formula; symmetry; system; functional; remark; result; measured
WC-type MoP(11-20) surface; -; t_film = 6.4 Å; WC; -; work function 4.60 eV; -
NbTiO4; Cmmm; -; revPBE; doubtful: the average over energy may be far from the value at the Fermi level itself, and can even change the other way; average DOS within approximately ±0.4 eV of the Fermi level 0.463 states/eV per atom; -
PbSn2C3; P3m1; In substituting for Sn (site 2 of 2), 1 in 8; WC; doubtful; "net magnetic moment of the simulation cell (spin only) 0.201 Bohr magnetons; largest on-site spin moment 0.023 Bohr magnetons"; -
FeS; P4/nmm; sheet, 2-layer-thick film; LDA; doubtful; average DOS within approximately ±0.2 eV of the Fermi level 0.496 states/eV per atom; -
NaLiNb2Br12; Pc; sheet, 2-layer-thick film; MACE-MPA-0+D3(BJ) (machine-learned potential); -; cleavage energy 0.30 J m-2; -
HfZrAuGa3; R3m; Zn incorporated on the Ga sublattice, substituted fraction x = 1/12; rev-vdW-DF2; -; average DOS within approximately ±0.4 eV of the Fermi level 0.609 states/eV per atom; -
InGa3Se4; P21/m; neutral In-site vacancy, 32-atom supercell, referenced to the pure elements; PBE; doubtful: it includes the strain energy of another functional's geometry; formation energy E_f 1.88 eV; -
CuZn2InSe4; I-42m; -; PBEsol; -; "computed largest spacing between adjacent energy levels near the Fermi level 0.273 eV; computed occupied-unoccupied gap 0.273 eV"; -
TiMo; -; (010) film, about 9 Å thick ({110} on the underlying cubic axes), with Nb for the outermost Ti; PBEsol; -; work function 4.77 eV; -
HfZrN2; P4/mmm; -; r²SCAN; -; mean atomic volume 11.8 Å³/atom; -
ZrO2; P42/nmc; (100) surface, 9.1 Å film; WC; doubtful: it includes the strain energy of another functional's geometry; specific surface energy 1.59 J m-2; ZrO2 (tetragonal, P42/nmc): mean surface energy = 0.9 J/m² (powder, nanostructure, surface enthalpy, nanocrystalline, area from XRD crystallite size, oxide melt solution calorimetry)
InAl2P2As; P3m1; Ge incorporated on the P sublattice (next to 4 Al), substituted fraction x = 1/8; PBE+D3; doubtful: it includes the strain energy of another functional's geometry; substitution energy E_sub 1.80 eV; -
ScAlInGaO6; R3; -; SevenNet-l3i5 (machine-learned potential); -; ΔH_f -2.44 eV atom⁻¹; -
GeBiSbTe4; R3m; -; rev-vdW-DF2; -; "unit cell dimension a 4.321 Å; c lattice constant 41.36 Å; calculated density 6.805 g/cm3; mean NN distance 3.022 Å; average interlayer spacing 13.79 Å"; -
Ga3Al2P3As2; Cm; -; PET-OMat-S (machine-learned potential); -; "Voigt–Reuss–Hill shear modulus 44.14 GPa; Young's modulus (Voigt–Reuss–Hill average) 109.8 GPa; Poisson's ratio (Voigt–Reuss–Hill average) 0.244; calculated Vickers hardness (empirical relation) 6.666 GPa"; -
Al4Zr2C5; R-3m; neutral C-site vacancy (next to 3 Al and 3 Zr), 33-atom supercell; PBEsol; -; average DOS within approximately ±0.4 eV of the Fermi level 0.161 states/eV per atom; -
Si(001) surface; -; hydrogen-terminated film, 6.8 Å thick; HSE06@PBE; -; conduction band minimum below the vacuum level 3.32 eV; -
L12 Ag3In; -; neutral In-site vacancy, 32-atom supercell; LAK; doubtful: the k-mesh, or the interpolation on it, may be too coarse; average DOS within approximately ±0.4 eV of the Fermi level 0.267 states/eV per atom; -
LaPtGe(110) surface; I41md; t_film = 4.5 Å; PBEsol; -; average DOS within approximately ±0.2 eV of the Fermi level 0.510 states/eV per atom; -
Cd2Zn2SnGeO8; Pmm2; -; PBEsol; -; conduction-band effective mass 0.15 mₑ; -
Cd4ZnTe5; Imm2; -; HSE06; -; computed smallest direct gap 1.509 eV; Cd4ZnTe5 (alloy, F-43m): band gap = 1.57 eV (300 K, optical transmission cut-on)
NaLiSiH6(110) surface; F-43m; t_film = 7.5 Å; PBE; -; specific surface energy 0.33 J m-2; -
alpha-GeSe; Pnma; sheet, 4-layer-thick film; LDA; -; computed energy gap 0.81 eV; GeSe (Pnma): band gap = 1.26 eV (nanostructure, 4 layers, diffuse reflectance)
BAs; -; neutral B-site vacancy in a sheet, 32-atom supercell; PBEsol; doubtful; work function 5.22 eV; -
MnP-type PtGe; -; -; PBEsol; -; mean atomic volume 16.2 Å³/atom; volume = 16.08 Å³/atom (diffraction)
HfSeTe; P3m1; neutral O interstitial, 27-atom cell; PBE; -; average DOS within approximately ±0.4 eV of the Fermi level 0.174 states/eV per atom; -
Al7Mo; Pm-3; neutral C at an interstitial site, 32-atom supercell; PBE; -; average DOS within approximately ±0.4 eV of the Fermi level 0.256 states/eV per atom; -
HfZr3Se8; P-3m1; sheet, 1 layer; r2SCAN+rVV10; -; ionization potential 5.87 eV; -
Sc4C3; R-3m; N incorporated on the C sublattice (6-fold site), 8.33% N substitution; LDA; -; "unit cell dimension a 3.675 Å; c lattice constant 27.11 Å; mean distance between the dopant and its 6 nearest neighbours 2.358 Å; relative change in volume per atom -0.838 %"; -
Mg3ZnO4(11-20) surface; R-3m; t_film = 4.5 Å; PBE; -; specific surface energy 2.05 J m-2; -
Mg2Cl3Br; P-6m2; -; PBEsol; -; "unit cell dimension a 4.324 Å; c lattice constant 9.826 Å; calculated density 2.452 g/cm3; mean NN distance 2.443 Å; minimum nearest-neighbour distance 2.377 Å"; -
CaAg(010) surface; Cmcm; t_film = 17.1 Å; PW91; doubtful; average DOS within approximately ±0.2 eV of the Fermi level 0.692 states/eV per atom; -